First-principles data

formula & symmetry & system & theory & remark & result & observed \\
\hline
CoGe2I6 & C2/m & - & HSE06 & - & magnetic moment per atom 0.3 Bohr magnetons per atom & - \\
trigonal Zn$_{2}$Cd$_{4}$SeTe$_{5}$ & P3m1, trigonal & (0001)-plane biaxial strain: -3% & r2SCAN & without LO-TO splitting & highest phonon wavenumber at q = 0 (without LO–TO splitting) 221 1/cm & - \\
AgCo7 & P4/mmm & - & EAM (force field) & - & average volume per atom 12 Å3/atom & - \\
W2TiB2 & P4/mbm & - & HSE06 & - & calculated band gap 0.0 eV & - \\
trigonal Cd$_{2}$HgSTe$_{2}$ & P3m1, trigonal & - & HISS & - & calculated band gap 0.7 eV & - \\
monoclinic ordered Ta$_{0.75}$Nb$_{0.25}$As & C2, monoclinic & - & PET-OMAD-S (machine-learned potential) & - & VRH shear modulus G 86.83 GPa; VRH Young's modulus 223.1 GPa; frequency of the highest optical mode at Γ in the computed cell 288.7 1/cm; mixing enthalpy with respect to I41md NbAs and I41md TaAs -1.793 meV/atom; Poisson's ratio (Hill) 0.284; longitudinal sound speed in the polycrystalline material 5.040 km s⁻¹ & - \\
tetragonal CaMnCoP$_{2}$ & I-4m2, tetragonal & - & HSE06 & without LO-TO splitting & highest phonon wavenumber at q = 0 (without LO–TO splitting) 435 1/cm & - \\
trigonal LaY$_{2}$LuO$_{6}$ & P3m1, trigonal & biaxially strained by -1.5% in the (0001) plane, cell otherwise fixed & r2SCAN & - & calculated band gap 4.4 eV & - \\
AlB3As4 & R3m & at 10 GPa & PET-MAD-S 1.6 (machine-learned potential) & without LO-TO splitting & highest phonon wavenumber at q = 0 (without LO–TO splitting) 725 1/cm & - \\
D019 Mn$_{3}$Sn & - & - & WC & - & density of electronic states g(E) within roughly 0.2 eV on either side of the Fermi level 0.840 states/eV per atom; spin polarization ratio near the Fermi energy -25.77 %; largest atomic spin magnetic moment 3.242 μB & ordered moment 3 μB (hexagonal, AB-stacked breathing kagome, for Mn, neutron diffraction) \\
tetragonal CsRbCd$_{2}$P$_{2}$ & P4mm, tetragonal & (001)-plane biaxial strain: -1.6% & PET-MAD-S 1.6+D3(BJ) (machine-learned potential) & - & average volume per atom 27 Å3/atom & - \\
orthorhombic InGaBSb$_{3}$ & Imm2, orthorhombic & - & PET-MAD-S 1.6 (machine-learned potential) & - & elastic Debye temperature θ$_{D}$ 255.8 K & - \\